Calculated properties

According to PBEsol, magnesium lead titanium oxide (MgPbTi2O6) [I4mm] has a density of 5.490 g cm⁻³, a mean nearest-neighbor separation of 1.929 angstrom, a unit-cell edge length a of 5.334 angstrom, a c of 8.999 angstrom, an average distance d_avg from Pb to the 8 nearest atoms of 2.618 angstrom and an average distance d_avg from Mg to the 8 nearest atoms of 2.511 angstrom.
According to PBE+D3(BJ), InSbSe3 [R3m] has an effective mass of electrons of 0.21 mₑ.
According to PBE, a substitutional indium impurity at the zinc site (In_{Zn}) in magnesium zinc oxide (Mg3ZnO4) [Pm-3m] (1 in 4) has a unit-cell edge length a of 4.334 angstrom, a mean dopant–neighbour distance over the 6 closest atoms of 2.219 angstrom and a relative change in mean atomic volume of 4.346 %.
At the PBEsol level, intermetallic ScVAl2(110) surface [Pmmm] (9.1 Å film) shows an electron work function of 3.93 eV.
At the r2SCAN level, a neutral molybdenum vacancy defect (Vac_{Mo}) in MoPO5 [P4/n] (28-atom cell) shows a net spin magnetisation per cell of 2 Bohr magnetons.
At the SevenNet-l3i5 (machine-learned potential) level, intermetallic InGaBi2 [P42/nmc] shows a cell volume per atom of 30.2 Å3/atom.
At the PBE level, the (110) face of gupeiite (triiron silicide) (5.9 Å film) shows a mean nearest-neighbor separation of 2.420 angstrom, a geometric slab thickness excluding atomic radii of 4.016 angstrom and a min. internuclear distance of 2.411 angstrom.
Measurements on ZnTe (P63mc) find an optical gap of 3.13 eV (nanostructure, 1.5 nm, (11-20) face, UV-Vis absorption). At the HSE06@PBE level, hexagonal zinc telluride(11-20) surface [P63mc] (8.5 Å film) shows a calculated band gap of 3.03 eV.
At the r2SCAN level, a neutral tellurium-on-sulfur antisite (Te_{S}) in Zn3SSeTe [P3m1] (24-atom cell, from the pure elements) (remark: doubtful: it includes the strain energy of another functional's geometry) shows a formation enthalpy of 0.90 eV.
At the rev-vdW-DF2 level, a substitutional bismuth impurity at the tungsten site (Bi_{W}) (next to 6 Te) in WSeTe [P-6m2] (under -0.5% of biaxial strain in the (0001) plane, 1 in 8) (remark: doubtful) shows a ΔE_sub of 2.49 eV.
According to RPBE, the (11-20) surface of Cd2HgS2Se [P3m1] (4.3 Å film) has a calculated minimum direct energy gap of 2.067 eV.
According to r2SCAN+D3(BJ)-ATM, the (001) surface of AlTaO4 [C2/m] (12.3 Å film) has an electron affinity (EA) of 2.76 eV.
At the PBE level, zinc cadmium aluminum oxide (ZnCdAl4O8) [F-43m] shows a density of 4.742 g cm⁻³, a mean nearest-neighbor separation of 1.958 angstrom, a unit-cell edge length a of 8.337 angstrom, an average distance d_avg from Zn to the 4 nearest atoms of 2.021 angstrom and an average distance d_avg from Cd to the 4 nearest atoms of 2.097 angstrom.
According to LAK, a neutral germanium vacancy defect (Vac_{Ge}) (site 3 of 4) in GeSi2 [P3m1] (48-atom cell, Ge-rich) (remark: doubtful: it includes the strain energy of another functional's geometry) has a formation enthalpy of 3.91 eV.
According to PET-OMat-S (machine-learned potential), SnCSi4 [P2/c] has a formation energy from the elements of 0.26 eV per atom.
At the PBEsol+D3(BJ)-ATM level, sodium lithium niobium oxide (NaLiNb2O6) [R3] shows a K_0 of 91 GPa.
According to PBE, PbSnSSe(11-20) surface [R3m] (4.3 Å film) has a calculated band gap of 1.38 eV.
According to r2SCAN, intermetallic Ag2CuSn [P21/m] has a formation energy from the elements of 0.06 eV per atom.
According to PBE, intermetallic RuCuAl4(100) surface [I422] (12.0 Å film) has a N(E) within ~0.2 eV of E_F of 0.512 states/eV per atom.
According to r2SCAN0, a substitutional lead impurity at the indium site (Pb_{In}) (site 1 of 5) in indium aluminum arsenide (In5AlAs6) [P3m1] (1 in 15) has a calculated widest band gap in the vicinity of the Fermi level of 0.588 eV and a calculated gap between the highest occupied and lowest unoccupied levels of 0.000 eV.
According to SCAN, a substitutional barium impurity at the strontium site (Ba_{Sr}) in strontium titanium niobium oxide (Sr2TiNbO6) [I4/m] (1 in 6) has a N(E) within ~0.4 eV of E_F of 0.217 states/eV per atom.
According to rev-vdW-DF2, a sheet of FePS3 (iron phosphorus trisulfide) [C2/m] (2 layers) has a cleavage energy of 0.33 J/m².
According to PBEsol, titanium vanadium tungsten nitride (Ti2VW3N6) [Imm2] (remark: doubtful: it includes the strain energy of another functional's geometry) has an energy relative to the composition-weighted average of VWN2 and TiWN2 in their Imm2 forms of -5.804 meV/atom.
According to PET-MAD-S 1.6 (machine-learned potential), the (11-20) surface of ZnSiN2 [P3m1] (6.1 Å film) has a surface formation energy of 1.23 J/m².
At the PET-OMat-S+D3(BJ) (machine-learned potential) level, Zn2TeS [P-4m2] shows an energy relative to the composition-weighted average of ZnTe and ZnS in their F-43m forms of 58.79 meV/atom.
At the r2SCAN+SOC level, TiNbSiGe [Cm] shows a N(E) within ~0.4 eV of E_F of 0.437 states/eV per atom.
At the PBEsol level, L12 Fe3Ge(111) surface (8.3 Å film) shows a surface formation energy of 1.82 J/m².
According to PBEsol, lithium magnesium arsenide (LiMgAs) [P4/nmm] has a cell volume per atom of 17.2 Å3/atom.
According to optB88-vdW, In [I4/mmm] has a N(E) within ~0.2 eV of E_F of 0.441 states/eV per atom and a Fermi-surface average of v_F of 14.96 10⁵ m/s.
According to PBEsol, the (11-20) face of scandium indium aluminum nitride (ScInAlN3) [P3m1] (6.2 Å film) has a surface formation energy of 2.13 J/m².
According to PBEsol, intermetallic MoAl5(10-10) surface [P6322] (12.7 Å film) has a N(E) within ~0.2 eV of E_F of 0.374 states/eV per atom.
According to r2SCAN+D3(BJ)-ATM, the (11-20) surface of LiNbO2 [P63/mmc] (4.3 Å film) has an electron affinity (EA) of 2.75 eV.